First-principles data

RaSr2S3 (P-3m1) by r2SCAN+SOC → calculated smallest direct gap 2.957 eV
orthorhombic Ag2GeSTe2 (Cmc21, orthorhombic), (010) surface plane, 3.6 Å thin film by HSE12s → calculated smallest direct gap 2.346 eV
triclinic NbSeSI2 (P-1, triclinic) by OFR2 → calculated smallest direct gap 1.476 eV
monoclinic BaWN3 (barium tungsten nitride) (C2/m, monoclinic), (010) surface plane, 5.8 Å thin film by TASK → calculated smallest direct gap 1.294 eV
RbI3 (Pnma), (010) surface, 13.1 Å film by HISS → calculated smallest direct gap 3.180 eV
orthorhombic Hg3Zn2SeTe4 (Imm2, orthorhombic) by HISS → calculated smallest direct gap 0.865 eV
rhombohedral MgAgCl3 (magnesium silver chloride) (R-3, rhombohedral) by HSEsol → calculated smallest direct gap 4.542 eV
orthorhombic Cd3STe2 (Imm2, orthorhombic), (010) surface plane, 13.3 Å thin film by HISS+SOC → calculated smallest direct gap 2.057 eV
monoclinic RuSbAs (P21/c, monoclinic), (010) surface plane, 16.1 Å thin film by HSE06 → calculated smallest direct gap 0.640 eV
Ba2TiSe4 (barium titanium selenide), (100)-cut slab, ~7 Å thick, indexed on the ordered crystal's axes, outermost Se replaced by S by HSE06 → calculated smallest direct gap 0.750 eV
Li3ClI2 (Imm2), (100) surface, 8.6 Å film by PBEsol → calculated smallest direct gap 4.523 eV
rhombohedral Mg2Pb2SnS5 (magnesium lead tin sulfide) (R-3m, rhombohedral) by HSE06 → calculated smallest direct gap 0.919 eV
monoclinic ZrSn2S2Se4 (Cm, monoclinic), 2D form, 1 monolayer by r2SCAN+D3(BJ) → calculated smallest direct gap 1.261 eV
tolovkite (IrSbS), (001) surface plane, 12.1 Å thin film by HSE06 → calculated smallest direct gap 1.085 eV
half-Heusler TiIrAs (F-43m, cubic), (110) surface plane, 8.3 Å thin film by HSE06 → calculated smallest direct gap 0.507 eV
orthorhombic MgZnS2 (magnesium zinc sulfide) (Pnma, orthorhombic), (100) surface plane, 9.4 Å thin film by HSE06 → calculated smallest direct gap 3.358 eV
orthorhombic Zn5STe4 (Imm2, orthorhombic) by HSE06 → calculated smallest direct gap 1.894 eV
monoclinic GaAl2PSb2 (Cm, monoclinic), (010) surface plane, 6.3 Å thin film by PBEsol (remark: doubtful: the gap is so narrow that the bands may be crossed or inverted) → calculated smallest direct gap 0.381 eV
monoclinic Cd2OS (Cm, monoclinic) by HSE06 → calculated smallest direct gap 1.140 eV
monoclinic SbGaS2Te (Cc, monoclinic), (010) surface plane, 13.9 Å thin film by HISS → calculated smallest direct gap 1.884 eV
orthorhombic CaY2Se4 (calcium yttrium selenide) (Imma, orthorhombic), (110) surface plane, 11.6 Å thin film by LDA → calculated smallest direct gap 1.473 eV
tetragonal AuTlS2 (gold thallium sulfide) (P4/mbm, tetragonal), (100) surface plane, 14.8 Å thin film by vdW-DF-cx → calculated smallest direct gap 0.779 eV
monoclinic InGaBP3 (Cm, monoclinic), (010) surface plane, 7.3 Å thin film by HSE06 → calculated smallest direct gap 1.357 eV
SrZnO2 (Pnma), (100) surface, 14.5 Å film by HSE03 (remark: doubtful: the cells may differ in a second way, such as a distortion that only some of them made, so their differences needn't come from the stated change) → calculated smallest direct gap 2.252 eV [experimental value: SrZnO2 (Pnma): band gap 3.95 eV (nanostructure, optical absorption edge)]